Simulation summary

| Formula | Space group | System | Method | Remark | Result | measured |
|---|---|---|---|---|---|---|
| Hf$_{2}$TiO$_{5}$ | Cmc2$_{1}$ | P = 8 GPa | GGA-PBEsol | - | computed bandgap 0.00 eV | - |
| BiNbO$_{4}$ | Cmc2$_{1}$ | uniaxially strained by +2% along [010], zero transverse strain | r²SCAN | doubtful | average electron effective mass 1.06 m_e | - |
| Nd$_{2}$MnIr$_{4}$As$_{3}$ | P$\bar{4}$m2 | - | SevenNet-l3i5 (machine-learned potential) | doubtful: it relaxed to a cell whose proportions differ from the given one's by over 8% | bulk modulus B 135 GPa | - |
| Fe2CoNi | I4/mmm | - | PBEsol+DMFT | - | computed bandgap 0.00 eV | - |
| MnCo$_{3}$Pd$_{2}$Ni$_{2}$ | P$\bar{4}$m2 | - | r²SCAN | - | stiffness matrix element C13 159.2 GPa; stiffness matrix element C33 247.3 GPa; stiffness matrix element C44 121.0 GPa; highest spin magnetic moment among all atomic sites 3.844 μ_B; atomic orbital magnetic moment (most magnetic element) 0.014 μ_B; Poisson's ratio (Voigt–Reuss–Hill average) 0.320 | - |
| Cu$_{2}$SiSTe$_{2}$ | I4mm | - | GGA-PBEsol | doubtful | DOS near E$_{F}$ (about ±0.2 eV) 0.338 states/eV per atom | - |
| Nb$_{5}$MnRh$_{4}$ | P4/mmm | - | r²SCAN+rVV10 | - | DOS near E$_{F}$ (about ±0.2 eV) 0.739 states/eV per atom | - |
| LaCdIn$_{2}$Al$_{4}$ | P4/mmm | - | DFT-LDA | - | atomic volume 21.9 Å^3/atom | - |
| stannite copper zinc germanium sulfide | - | +4.5% [001]/[100] shear strain | LAK | - | strain energy E$_{s}$ 6.313 meV per atom; τ$_{shear}$ 2.284 GPa | - |
| AlBN$_{2}$ | R3m | - | GGA-PBEsol | - | lowest zone-center optical phonon frequency (negative if imaginary) 300.7 cm⁻¹ | - |
| MnCu2TeO6 | R3 | -0.75% biaxial strain in the (0001) plane | MS-PBEl | - | net spin moment 0.28 Bohr magnetons per atom | - |
| CF$_{4}$ | C2/c | - | HSE06+D3 | - | computed bandgap 11.81 eV | - |
| Mg$_{6}$Zn$_{4}$Se$_{2}$TeS$_{7}$ | Pm | - | GGA-PBEsol | - | atomic volume 22.7 Å^3/atom | - |
| InAlN$_{2}$ | P$\bar{4}$m2 | P = 2 GPa | r²SCAN | - | atomic volume 12.6 Å^3/atom | - |
| fct CoPt | - | strained +2.25% in shear between [100] and [001] | GGA-PBEsol | - | net spin moment 1.08 Bohr magnetons per atom | unstrained CoPt (P4/mmm): net moment = 1.2 μB/atom |
| LaO$_{2}$ | C2/m | - | GGA-PBEsol | - | a-axis lattice constant 6.747 angstrom; b-axis length 4.094 angstrom; length of lattice vector c 6.606 angstrom; crystal density 6.278 g/cm³; ⟨d$_{NN}$⟩ 2.085 angstrom; lattice angle β of the conventional cell 97.68 ° | - |
| Ti$_{5}$Fe$_{4}$Au | P4/mmm | - | r²SCAN+rVV10 | - | atomic volume 13.4 Å^3/atom | - |
| Hf$_{5}$Se$_{9}$Te | P3m1 | (0001) plane strained biaxially by -1% | rev-vdW-DF2 | - | DOS near E$_{F}$ (about ±0.4 eV) 0.167 states/eV per atom; strain energy E$_{s}$ 1.986 meV per atom; mean in-plane stress σ$_{∥}$ (positive = tensile) -1.267 GPa | - |
| SbGaO2Se | P4mm | -1.5% biaxial strain in the (001) plane | HSE | - | onset energy of strong light absorption (abs. coeff. 10/μm) 2.934 eV; power reflection coefficient at 589 nm 24.23 %; refractive index at a wavelength of 589 nm 2.938; optical extinction coefficient at a wavelength of 589 nm 0.000; refractive index at a wavelength of 193 nm 2.121; optical extinction coefficient at a wavelength of 193 nm 2.061 | - |
| tetragonal ordered PbSn0.5Si0.5Sb2 | I-4 | - | r²SCAN | - | crystal density 7.675 g/cm³; ⟨d$_{NN}$⟩ 2.927 angstrom; a-axis lattice constant 8.357 angstrom; length of lattice vector c 6.496 angstrom; avg. NN distance at the Sb site (2 neighbors) 2.921 angstrom | - |
| Na$_{2}$CdMnCl$_{6}$ | R3 | - | vdW-DF-cx | - | average electron effective mass 1.23 m_e | - |
| Fe$_{2}$As$_{2}$N$_{3}$Br$_{3}$ | P1 | keeping the Fe$_{2}$P$_{2}$N$_{3}$Br$_{3}$ lattice | GW (G0W0@r²SCAN) | - | computed bandgap 1.63 eV | - |
| Ba$_{2}$InGaO$_{5}$ | Cm | - | CAM-B3LYP | - | computed minimum direct energy gap 6.769 eV | - |
| Cs$_{2}$IrF$_{6}$ | Fm$\bar{3}$m | - | r²SCAN | - | DOS near E$_{F}$ (about ±0.2 eV) 0.912 states/eV per atom; DOS spin polarization near E$_{F}$ -100 %; highest spin magnetic moment among all atomic sites 0.717 μ_B | - |